Pt(NH3)4Cl2·4NH3 (P21/c): theory against experiment

Volume
- calculated, r2SCAN+rVV10: 9.19 Å³/atom
- lab: 9.59 Å³/atom (123 K, diffraction)